palladium nickel phosphide PdNiP (P31m, no. 157) by PBE -> electronic DOS in a window of about ±0.4 eV centered on the Fermi energy 0.536 states/eV per atom
magnesium zinc aluminum nitride Mg3Zn3Al4N8 (C2, no. 5) by PET-OMAD-S+D3(BJ) (machine-learned potential) -> ΔH_f -0.8 eV per atom
TiCoNiSi6 (Cm), Mn substituting for Ni, 1 in 4 by LDA -> ΔE_sub 1.2 eV
zinc-blende InAs (F-43m), neutral Cu interstitial, 32-atom cell, In-rich by TPSS (remark: doubtful: it includes the strain energy of another functional's geometry) -> energy of formation 1.8 eV
Sb4S3Te3 (C2/m, no. 12), (010) face, 8.2 Å thick film by HSE06+D3(BJ) -> theoretical minimum vertical band gap 2.033 eV
cerium cobalt silicide CeCo2Si2 (I4/mmm, no. 139), (100) face, 3.9 Å thick film by PBE -> E_vac − E_F 3.9 eV
cesium rubidium nickel chloride CsRbNi2Cl6 (P-6m2, no. 187) by PBEsol -> theoretical width of the largest electronic gap close to E_F 0.998 eV, theoretical energy gap between occupied and unoccupied states 0.998 eV
lanthanum bismuth aluminum oxide La3BiAl4O12 (Im-3m, no. 229) by MACE-MPA-0 (machine-learned potential) -> ΔH_f -3.1 eV per atom
trigonal tellurium (P3121, no. 152) by LDA -> average volume per atom 31 Å³/atom [measured: volume = 33.77 Å³/atom (diffraction)]
yttrium orthoaluminate (R32, no. 155), V_Y⁰ center, 40 atoms/cell by r2SCAN+D3(BJ)-ATM -> net magnetic moment of the simulation cell (spin only) 3 μB, largest atomic spin magnetic moment 0.466 μB
hafnium titanate (Pmma, no. 51), (100) face, 7.8 Å thick film by PBEsol -> conduction band minimum below the vacuum level 4.4 eV
magnesium cadmium zinc oxide MgCd2Zn3O6 (C2, no. 5) by PBE+D3(BJ) -> bulk elastic modulus 119 GPa
niobium vanadium oxide NbV3O8 (P2/m, no. 10) by PBE -> ΔH_f -2.5 eV per atom
Al4As3Sb (R3m, no. 160), (11-20) face, 4.1 Å thick film by PBE -> surface energy σ 0.5 J m⁻²
WSSe (P-3m1, no. 164), two-dimensional structure, 2-layer slab by PBE+D3(BJ) -> conduction band minimum below the vacuum level 4.2 eV
tin disulfide (Fd-3m, no. 227), (001) face, 7.8 Å thick film by HSE06@PBE -> theoretical minimum vertical band gap 1.935 eV [measured: bulk SnS2 (CdI2 type, P-3m1): smallest direct gap = 2.88 eV (single crystal, forbidden direct transitions, optical absorption)]
vanadium platinum silicide VPtSi (F-43m, no. 216), (110) face, 6.2 Å thick film by PBE (remark: doubtful) -> surface energy σ 1.7 J m⁻²
Nb-Co-Ni compound Nb3CoNi7 (Cm, no. 8) by PBE -> average volume per atom 13 Å³/atom
Ga3PAsSb (Cm, no. 8), (010) face, 8.1 Å thick film by PBEsol -> ⟨d_NN⟩ 2.405 angstrom, slab thickness between the outermost nuclei 6.934 angstrom, min. internuclear distance 2.320 angstrom
gallium aluminum phosphide GaAl2P3 (I-4m2, no. 119), (100) face, 3.9 Å thick film by PBE+D3 -> theoretical minimum vertical band gap 2.324 eV
Ni (Fm-3m), (111) surface, 12.0 Å film by PBEsol -> net magnetization 0.6 μB per atom
rock-salt TaC (Fm-3m), (001) surface, 4.5 Å film by PBEsol -> theoretical E_gap 0.0 eV
niobium, (110)-oriented slab, ~9 Å thick by PBE -> E_vac − E_F 4.5 eV
Ga8Te2Se3S3 (P3m1, no. 156), Fe_Ga center (site 2 of 8), 1 out of 24 by LDA (remark: doubtful: the moment doesn't fit the electron count, so bands are partly filled on this k-mesh) -> net magnetic moment of the simulation cell (spin only) 4.033 μB, largest atomic spin magnetic moment 3.264 μB